kieserite-type H2CoSeO5
functional: HSE
highest spin moment of any atom: 2.745 Bohr magnetons

ordered W0.5Mo0.5S2, 2D slab, isotropic in-plane strain of -1.5%
functional: TPSS
theoretical direct band gap: 1.848 eV

Mn3IrC [P-4m2]
functional: r²SCAN
N(E) within ~0.4 eV of EF: 0.507 states/eV per atom
highest spin moment of any atom: 3.054 Bohr magnetons

ordered Si2.5Ge0.5N4 [Pm]
functional: AM05
average electron effective mass: 0.51 m0

HfTiCo3GeSi3 [Pm]
functional: LAK
N(E) within ~0.2 eV of EF: 0.614 states/eV per atom

In2SbCl, sheet
functional: HSE
theoretical VBM–CBM gap: 1.4 eV

ZnSnO3 [R32], -1.2% biaxial strain in the (0001) plane
functional: SevenNet-l3i5 (machine-learned potential)
strain energy per atom: 3.124 meV atom⁻¹
average in-plane stress (tensile positive): -3.600 GPa

ordered Ga0.2Al0.8As [R3m], under uniaxial strain of +2.4% in the [0001] direction
functional: PET-OMat-S (machine-learned potential)
strain energy per atom: 5.212 meV atom⁻¹
uniaxial stress (tension positive): 2.918 GPa

alpha-PbO2-type SnO2 [Pbcn], -0.75% uniaxial strain along [100]
functional: GGA-PBEsol
strain energy per atom: 0.313 meV atom⁻¹
uniaxial stress (tension positive): -1.002 GPa

ordered GeS1.5Se0.5 [Imm2]
functional: GGA-PBEsol
N(E) within ~0.4 eV of EF: 0.202 states/eV per atom

WZrS2Se2 [Pm]
functional: GFN1-xTB (tight binding)
remark: doubtful: it relaxed to a cell whose proportions differ from the given one's by over 8%
bulk elastic modulus: 52 GPa

CoPd [R-3m]
functional: GGA-PBEsol
N(E) within ~0.2 eV of EF: 1.098 states/eV per atom
average electron speed at the Fermi level: 3.564 10⁵ m/s
spin polarisation in the vicinity of the Fermi level: -74.06 %
highest spin moment of any atom: 1.982 Bohr magnetons
lab value: Co0.5Pd0.5 (alloy, Fm-3m): ordered moment 1.97 μB (for Co, magnetic diffuse neutron scattering)

SrIn2As2 [P63/mmc]
functional: LDA
atomic volume: 27 Å³ per atom

CsCl-type RbCl, biaxially strained by +2% in the (111) plane
functional: GGA-PBE
ε(0): 11
lab value: unstrained RbCl (Fm-3m): static permittivity 4.934 (300 K)

Sc4In3AlN8 [Pm]
functional: mBJ
theoretical VBM–CBM gap: 2.1 eV

Pb2Sn4SSe5 [Cm]
functional: r²SCAN
shortest S–X distance (X in the first shell): 2.698 Å
maximum first-shell S–neighbour separation r_max: 3.225 Å